{"compound": "hexagonal tungsten carbide", "space_group": "P-6m2, No. 187", "method": "optB86b-vdW", "atomic volume [A^3/atom]": 10.4, "observed": "volume = 10.38 Å³/atom (diffraction)"}
{"compound": "AgSbO3", "space_group": "Fd-3m", "method": "optB86b-vdW", "lattice parameter along the a axis [Å]": 10.355, "observed": "a = 10.32 Å (pyrochlore type, X-ray powder diffraction)"}
{"compound": "cervantite (antimony(III,V) oxide)", "method": "AM05", "atomic volume [A^3/atom]": 13.2, "observed": "volume = 12.81 Å³/atom (diffraction)"}
{"compound": "calcium tantalum oxynitride", "space_group": "Pmc2_1, No. 26", "method": "B3LYP", "formation energy [eV/atom]": -2.65}
{"compound": "Fe2Ge3", "space_group": "P-4c2", "method": "optB88-vdW", "theoretical Eg^dir [eV]": 0.17}
{"compound": "antifluorite Mg2Sn", "space_group": "Fm-3m", "method": "RPBE", "atomic volume [A^3/atom]": 27.2, "observed": "volume = 25.73 Å³/atom (diffraction)"}
{"compound": "NaCl-type ytterbium monosulfide", "method": "AM05", "orientation-averaged shear modulus G [GPa]": 56.4, "Young's modulus of a randomly oriented polycrystal [GPa]": 133, "effective isotropic Poisson ratio": 0.177, "second-order elastic constant C11 [GPa]": 188, "second-order elastic constant C12 [GPa]": 8.9, "second-order elastic constant C13 [GPa]": 8.9}
{"compound": "δ-yttrium sesquisulfide", "method": "r2SCANh", "lattice parameter along the a axis [Å]": 10.195, "lattice parameter b [Å]": 4.032, "cell length c [Å]": 17.628, "lattice parameter β [deg]": 98.64}
{"compound": "tetragonal sodium thiophosphate", "space_group": "P-42_1c, No. 114", "method": "B3LYP", "remark": "without LO-TO splitting", "top zone-centre optical mode [1/cm]": 550, "observed": "highest zone-centre phonon = 570 cm⁻¹ (powder, 100 K, Raman)"}
{"compound": "B33 ZrPd", "method": "DFT-LDA", "lattice parameter along the a axis [Å]": 3.298, "lattice parameter b [Å]": 10.212, "cell length c [Å]": 4.290}
{"compound": "Li2In2SiS6", "space_group": "Cc, No. 9", "method": "r2SCAN meta-GGA", "formation energy [eV/atom]": -1.04}
{"compound": "α-dibismuth trimolybdenum dodecaoxide", "method": "HSE06, corrected for spin-orbit coupling", "theoretical Eg^dir [eV]": 3.75, "observed": "band gap = 2.88 eV"}
{"compound": "rock-salt SnTe", "space_group": "Fm-3m", "method": "OFR2", "atomic volume [A^3/atom]": 31.1, "observed": "volume = 31.45 Å³/atom (diffraction)"}
{"compound": "rock-salt rubidium iodide", "space_group": "Fm-3m, No. 225", "method": "BEEF-vdW", "theoretical Eg^dir [eV]": 3.81, "observed": "band gap = 6.1 eV (rocksalt)"}
{"compound": "Na6Si3OS8", "space_group": "P2_1/c, No. 14", "method": "optB88-vdW", "theoretical Eg^dir [eV]": 3.48}
{"compound": "Re2C (rhenium carbide)", "space_group": "P6_3/mmc, No. 194", "method": "RPBE", "lattice parameter along the a axis [Å]": 2.868, "cell length c [Å]": 9.929, "observed": "a = 2.842, c = 9.858 Å (powder XRD)"}